1. Al₂Pd₅Y [I4/mmm, tetragonal]: r²SCAN a 4.113 Å, cell parameter along the c axis 14.88 Å, calculated density 8.906 g/cm^3, avg. NN distance rNN 2.644 Å, smallest first-neighbour distance of aluminum 2.555 Å, maximum first-shell bond length around aluminum 2.910 Å; vs experiment: a = 4.121, c = 14.822 Å (tetragonal ZrNi2Al5-type, powder, X-ray diffraction)
2. As₂In₄NP [P3m1, trigonal], under 4 GPa: MVS DOS within ~0.2 eV of EF 0.040 states/eV per atom
3. Ni12AlP3 [P4/mmm], at 12 GPa: rMS-RPBEl DOS within ~0.4 eV of EF 0.706 states/eV per atom
4. TaPd2Al [P63/mmc]: PET-OMAD-S (machine-learned potential) E_f -0.51 eV per atom
5. magnesium aluminum oxide spinel, under uniaxial strain of +0.75% in the [111] direction: MACE-MPA-0 (machine-learned potential) V/N 9.7 A^3/atom; vs experiment: unstrained MgAl2O4 (Fd-3m): volume 9.87 Å³/atom (diffraction)
6. AuF₆LiNa [P3̄1c, trigonal]: PBEsol E_f -1.79 eV per atom
7. Mo₂Nb₃W₂ [R3̄m, rhombohedral]: PET-OMat-S (machine-learned potential) E_f -0.07 eV per atom
8. HfS₄Se₂Zr₂ [P3̄m1, trigonal]: PBEsol mh* (harmonic average over directions) 0.297 m_e